{"compound": "AgAlS2", "space_group": "R-3m", "system": "-3.6% uniaxial strain along [1-100]", "method": "r2SCAN50", "computed minimum direct band gap [eV]": 5.565, "measured": "unstrained AgAlS2 (I-42d): band gap 3.13 eV (single crystal, room-temperature gap)"}
{"compound": "Ca2N2S", "space_group": "C2/c", "system": "-0.8% uniaxial strain along [010]", "method": "HSE06", "remark": "doubtful", "computed minimum direct band gap [eV]": 0.530}
{"compound": "P2Zn", "space_group": "I4122", "method": "DD-r2SCANH", "computed minimum direct band gap [eV]": 2.719, "measured": "P2Zn (P43212): smallest direct gap 2.46 eV (at an unstated temperature)"}
{"compound": "In3AlAs4", "space_group": "R3m", "system": "+2.4% uniaxial strain along [11-20]", "method": "HSE12s", "computed minimum direct band gap [eV]": 0.760, "ΔE vs. the undeformed cell [meV per atom]": 4.221, "applied uniaxial stress (σ > 0 for tension) [GPa]": 2.078}
{"compound": "Mg2ZrO4", "space_group": "Imma", "method": "PBEsol", "computed minimum direct band gap [eV]": 3.908}
{"compound": "MgTe2Zn", "space_group": "Pmc21", "method": "MS0", "computed minimum direct band gap [eV]": 2.046}
{"compound": "Bi2CdSr2", "space_group": "Cmc21", "system": "on the lattice of Sr2CdSb2", "method": "DD-r2SCANH+SOC", "computed minimum direct band gap [eV]": 0.261}
{"compound": "RbRhTe2", "space_group": "P-3m1", "method": "GW (G0W0@r2SCAN)", "computed minimum direct band gap [eV]": 1.498}
{"compound": "BaN2S4SrTa2", "space_group": "I4mm", "method": "r2SCAN", "remark": "doubtful: the gap is so narrow that the bands may be crossed or inverted", "computed minimum direct band gap [eV]": 0.168}
{"compound": "pyrite-type GeN2", "method": "r2SCAN", "computed minimum direct band gap [eV]": 3.428}
{"compound": "BaAg2GeSSe3", "space_group": "P1", "system": "-2% uniaxial strain along [100]", "method": "r2SCAN+D3(BJ)", "computed minimum direct band gap [eV]": 0.862}
{"compound": "CdHg2MgSe4", "space_group": "I-42m", "system": "+0.8% uniaxial strain along [100]", "method": "GW (G0W0@r2SCAN)", "computed minimum direct band gap [eV]": 1.079}
{"compound": "CuLiNaPS4", "space_group": "I-4", "system": "-1.6% biaxial strain in the (001) plane", "method": "HISS", "computed minimum direct band gap [eV]": 4.053}
{"compound": "Ga2O3", "space_group": "R3m", "method": "GW (G0W0@PBE)", "computed minimum direct band gap [eV]": 3.512, "measured": "Ga2O3 (β, C2/m): smallest direct gap 4.9 eV (ARPES)"}
{"compound": "Ba2Ca2GeO8Si", "space_group": "Pm", "method": "GAM", "computed minimum direct band gap [eV]": 3.946}
{"compound": "MgSe6Zn5", "space_group": "Pmm2", "method": "r2SCAN", "computed minimum direct band gap [eV]": 2.036}
{"compound": "Ba2O6TaY", "space_group": "C2/m", "method": "PBEsol", "computed minimum direct band gap [eV]": 3.635, "measured": "Ba2O6TaY (Fm-3m): band gap 4.6 eV (powder, diffuse reflectance)"}
{"compound": "Pb3S5SeSn3", "space_group": "Cm", "system": "+1.5% biaxial strain in the (100) plane, other dimensions held", "method": "r2SCANh", "computed minimum direct band gap [eV]": 1.486}
{"compound": "AsCuLi2", "space_group": "F-43m", "method": "B3LYP", "computed minimum direct band gap [eV]": 1.802}
{"compound": "S2Ti", "space_group": "R3m", "method": "HSE12", "computed minimum direct band gap [eV]": 2.041}
{"compound": "C2GeSi", "space_group": "P-4m2", "system": "+3% biaxial strain in the (001) plane", "method": "RS-DDH", "computed minimum direct band gap [eV]": 2.533}
{"compound": "Hf3O8W", "space_group": "Immm", "method": "HSE06", "remark": "doubtful", "computed minimum direct band gap [eV]": 0.916}
{"compound": "LiCa2AgBr6", "space_group": "R3", "system": "+4.5% uniaxial strain along [1-100]", "method": "PBEsol", "computed minimum direct band gap [eV]": 3.072}
{"compound": "chalcopyrite AgGaS2", "space_group": "I-42d", "system": "+3% biaxial strain in the (110) plane", "method": "HSE06", "computed minimum direct band gap [eV]": 2.122, "ΔE vs. the undeformed cell [meV per atom]": 12.67, "average of the two in-plane principal stresses (tension taken as positive) [GPa]": 3.050, "measured": "unstrained AgGaS2 (chalcopyrite, I-42d): band gap 2.6 eV (direct, approximate)"}
{"compound": "CsF3Li2", "space_group": "I4/mmm", "method": "DD-r2SCANH", "computed minimum direct band gap [eV]": 12.73}
{"compound": "zircon-type LuO4V", "system": "+2.4% biaxial strain in the (001) plane, other dimensions held", "method": "r2SCAN", "computed minimum direct band gap [eV]": 3.315, "measured": "unstrained LuO4V (I41/amd): band gap 3.79 eV (normal-incidence reflectance maximum)"}
{"compound": "chalcopyrite GeN2Zn", "method": "r2SCANh", "computed minimum direct band gap [eV]": 2.804, "measured": "GeN2Zn (Pna21): band gap 3.2 eV"}
{"compound": "Al4NP2As", "space_group": "Pmm2", "system": "+1% uniaxial strain along [001]", "method": "HISS+SOC", "computed minimum direct band gap [eV]": 1.796}
{"compound": "SSeSn", "space_group": "I212121", "method": "HSE06", "computed minimum direct band gap [eV]": 2.702}
{"compound": "Al4S3Se3", "space_group": "Cm", "method": "revPBE0", "computed minimum direct band gap [eV]": 3.225}
{"compound": "BrCs3F2", "space_group": "P-3m1", "method": "r2SCAN+SOC", "computed minimum direct band gap [eV]": 4.669}
{"compound": "Ba4SSe3", "space_group": "R-3m", "method": "TASK", "computed minimum direct band gap [eV]": 3.717}